Calculated properties

1. RuCuAl₄ in P4/mmm: PET-OMAD-S (machine-learned potential) formation energy -0.21 eV/atom
2. Bi₂Sb₂SeTe₅ in Pm: SevenNet-l3i5+D3(BJ) (machine-learned potential) formation energy -0.22 eV/atom
3. WMoIrCo2Cu3 in Pm: r²SCAN formation energy 0.21 eV/atom
4. beta-silicon nitride: LDA formation energy -1.63 eV/atom; vs measured: formation enthalpy -828 kJ/mol (powder, 298.15 K, fluorine combustion calorimetry)
5. W₃S₄Se₂ in Cm, two-dimensional structure, 1-layer-thick film: PBE+D3(BJ) formation energy -0.72 eV/atom
6. TaNb₂CN₂ in Immm: PBE formation energy -0.87 eV/atom
7. WHfMoReSe₈ in Pmm2: PBE+D3(BJ) formation energy -0.59 eV/atom
8. In₃Ga₄AlN₈ in Pm: PBE formation energy -0.31 eV/atom
9. Mg₃Zn₂O₅ in R3̄m: PBE+D3(BJ) (remark: doubtful: it includes the strain energy of another functional's geometry) formation energy -2.26 eV/atom
10. MgCdSe₂ in P6₃mc: PBE formation energy -0.93 eV/atom
11. vanadium(III) oxybromide in Pmmn: PBE+D3(BJ) formation energy -1.68 eV/atom
12. BaSr3F8 in Pm-3m: PBE (remark: doubtful: it includes the strain energy of another functional's geometry) formation energy -3.90 eV/atom
13. Cs₃Rb₃Cl₃IBr₂ in Cmm2: PBE (remark: doubtful: it includes the strain energy of another functional's geometry) formation energy -1.80 eV/atom
14. ilmenite-type LiNbO3 in R-3: PBEsol formation energy -2.63 eV/atom; vs measured: LiNbO3 (rhombohedral, R3c): formation enthalpy -1342 kJ/mol (powder, 298 K, oxide melt solution calorimetry with thermochemical cycle)
15. wurtzite gallium antimonide: PBE formation energy -0.16 eV/atom; vs measured: GaSb (zincblende, F-43m): formation enthalpy -44 kJ/mol (298 K)
16. GeSb₂Se₄ in R3m, two-dimensional structure, 1-layer-thick film: vdW-DF2 formation energy -0.24 eV/atom
17. CsKSe₃ in Cmc2₁: LDA formation energy -0.84 eV/atom
18. AuGa2 in Fm-3m: PBE formation energy -0.26 eV/atom
19. B2 CoFe: PBEsol (remark: doubtful: it includes the strain energy of another functional's geometry) formation energy 0.00 eV/atom
20. GaAl₄AsP₄ in I4̄: SevenNet-l3i5+D3(BJ) (machine-learned potential) formation energy -0.53 eV/atom
21. HfSc₃Ga₂Al₂ in C2/m: PBE formation energy -0.46 eV/atom
22. NaMo₃Se₃ in P6₃/m: PW91 (remark: doubtful: it includes the strain energy of another functional's geometry) formation energy -0.64 eV/atom
23. AlIn₅P₂As₃Sb in Cm: PBE (remark: doubtful: it includes the strain energy of another functional's geometry) formation energy -0.24 eV/atom
24. W3GeSi5 in Fmm2: PET-OMat-S (machine-learned potential) formation energy -0.25 eV/atom
25. sulvanite-type copper tantalum selenide: rSCAN (remark: doubtful: it includes the strain energy of another functional's geometry) formation energy -0.60 eV/atom
26. rock-salt strontia in Fm3̄m: SevenNet-0 (machine-learned potential) formation energy -2.76 eV/atom; vs measured: formation enthalpy -592 kJ/mol (298 K, Kubaschewski thermochemical tables)
27. Ga₃AlAs₂Sb₂ in P3m1: SevenNet-0+D3(BJ) (machine-learned potential) formation energy -0.20 eV/atom
28. ErTlSeTe in R3m: PBE formation energy -1.14 eV/atom
29. HZO in P2₁/m: PBE (remark: doubtful: it includes the strain energy of another functional's geometry) formation energy -3.43 eV/atom
30. Mg₂Cd₂SeTe₃ in Cm: r²SCAN formation energy -0.87 eV/atom
31. Na₂LiRh₃O₆ in C2/m: r²SCAN formation energy -1.36 eV/atom
32. Hf₂Se₃Te in Cm, two-dimensional structure, 1-layer-thick film: PBE+D3(BJ) formation energy -1.09 eV/atom